compound, symmetry, system, functional, remark, result, lab value
MgCa, "Pm-3m, #221", -, LDA, -, E_f -0.10 eV/atom, -
Ni7Ir, "P4/mmm, #123", -, SevenNet-0 (machine-learned potential), without LO-TO splitting, highest phonon wavenumber at q = 0 (without LO–TO splitting) 268 cm^-1, -
TiTaO4, "I-4m2, #119", +1.6% biaxial strain parallel to (001), r²SCAN, -, magnetic moment per atom 0.13 μB/atom, -
Ba2SbSiAs, "P21/m, #11", -, LDA, doubtful: it includes the strain energy of another functional's geometry, E_f -0.84 eV/atom, -
Ni7Sb, Fm-3m, -, r²SCAN, -, calculated density 9.520 g/cm³; average nearest-neighbor distance 2.542 angstrom; lattice constant a 7.189 angstrom; mean bond length between the Ni site and its 12 nearest neighbours 2.542 angstrom, -
Co5Ni3Fe2, "Amm2, #38", constrained to the Co5Ni3Pt2 lattice, HSE, -, magnetic moment per atom 1.84 μB/atom, -
VFeCoPt, "Pmmm, #47", -, GGA-PBEsol, doubtful, E_f -0.33 eV/atom, -
Cr5Ir, "P4/mmm, #123", -, AM05, doubtful: the smearing may have much effect on the result, magnetic moment per atom 0.00 μB/atom, -
K3BSb2, C2/c, -, PET-MAD-S 1.6 (machine-learned potential), without LO-TO splitting, highest phonon wavenumber at q = 0 (without LO–TO splitting) 902 cm^-1, -
Pb4ZnS3Se2, "I4mm, #107", constrained to the Pb4CdS3Se2 lattice, r²SCAN, -, harmonic mean of the directional hole effective masses 0.696 m₀, -
Fe7Mo6 μ phase, -, -, PBEsol+DMFT, -, largest persistent d-electron local moment in the paramagnet 0.660 μB; largest instantaneous d-electron local moment 1.934 μB; effective mass enhancement 1.633, -
Cu3Sn2Sb, P4/mmm, -, TM, -, reflectance (589 nm) 78.42 %; 589 nm extinction coefficient 5.081; real refractive index (193 nm) 0.613; 193 nm extinction coefficient 2.254, -
Li3SbSe4, "I4/mmm, #139", -, GGA-PBEsol, -, calculated band gap 0.00 eV, -
HfZr5O6, "P-62m, #189", -, r²SCAN+D3(BJ), -, mean atomic volume 12.7 Å3/atom, -
Li5PSe, P4/mmm, on the lattice of Li5PS, GGA-PBEsol, -, calculated band gap 1.39 eV, -
Zr2B3, Cmcm, +1% uniaxial strain along [001], r²SCAN, -, calculated band gap 0.00 eV, -
AgAl3P2Se2, "P-4m2, #115", -, PBEsol+D3(BJ), -, calculated direct band gap 1.300 eV, -
HgRhF6, R-3, -, SevenNet-0 (machine-learned potential), -, E_f -1.43 eV/atom, -
Zn2Sc3AlO8, "R-3m, #166", -, r²SCAN, -, lattice constant a 6.121 angstrom; lattice parameter c 14.66 angstrom; calculated density 4.404 g/cm³; average nearest-neighbor distance 1.987 angstrom, -
TiIrO4, "I41md, #109", -, BEEF-vdW, -, electronic DOS in a window of about ±0.4 eV centered on the Fermi energy 0.432 states/eV per atom, -
AgHgAl2O4, "P-6m2, #187", -, vdW-DF-C09, -, E_f -2.10 eV/atom, -
Pt5Ni3, "Cmmm, #65", FM spin arrangement, r²SCAN, -, electronic DOS in a window of about ±0.4 eV centered on the Fermi energy 1.148 states/eV per atom; spin polarization ratio near the Fermi energy -50.39 %; maximum local spin moment 0.955 μB, -
PbPtO3, "Cmcm, #63", -, r²SCANh, -, calculated band gap 1.16 eV, -
Ni2AuBi, F-43m, -, MACE-MPA-0 (machine-learned potential), -, wavenumber of the lowest-lying optical phonon at the Brillouin zone centre (negative if imaginary) 61.78 cm^-1, -
Ge2SSe, "P4/mmm, #123", -, PET-OMAD-S (machine-learned potential), -, bulk elastic modulus 65 GPa, -
O1-nickel dioxide, -, "+3% [0001] uniaxial strain, lateral dimensions fixed", rVV10, doubtful: it relaxed to a cell whose proportions differ from the given one's by over 8%, average electron effective mass 0.80 m₀, -
A15 Mo3Ge, Pm-3n, at 1.5 GPa, LDA, -, calculated band gap 0.00 eV, "Mo3Ge (A15, Pm-3n) at ambient pressure: band gap 0 eV (a metal, no gap)"
HfTaSe3Te, "P3m1, #156", -, HSE, -, calculated band gap 0.00 eV, -
sodium bismuth sulfide (NaBiS2), "Pmmn, #59", -, GGA-PBEsol, -, calculated density 5.273 g/cm³; average nearest-neighbor distance 2.768 angstrom, -
omega-titanium, -, -, LDA, -, bulk elastic modulus 127 GPa, "bulk modulus 111 GPa (polycrystal, resonant ultrasound)"
BaBiSeS, "R3m, #160", constrained to the CaBiSeS lattice, r²SCAN, -, average nearest-neighbor distance 2.927 angstrom; mean bond length between the Ba site and its 6 nearest neighbours 3.097 angstrom, -
Tl6WO12, "R-3, #148", -, HSE, -, calculated direct band gap 1.469 eV, -